Computed values

ordered Sn0.5Si2Ge0.5N4 (Pm, monoclinic)
functional: HSE06@PBE
computed E_gap: 4.25 eV

cobalt diphosphide (CoP2) (P2_1/c, monoclinic), (010) surface plane, slab thickness = 11.1 Å
functional: r2SCAN0
remark: doubtful: the step to a band edge, which was taken from another method's bands, may not hold here
computed E_gap: 1.21 eV
experiment: bulk CoP2 (P21/c): band gap = 0.34 eV (powder, temperature dependence of resistivity)

B2 LiPd(110) surface, slab thickness = 4.2 Å
functional: PBE
computed E_gap: 0.00 eV

zinc-blende ZnS (F-43m)
functional: r2SCAN0
computed E_gap: 4.50 eV
experiment: band gap = 3.6 eV (sphalerite, at Γ)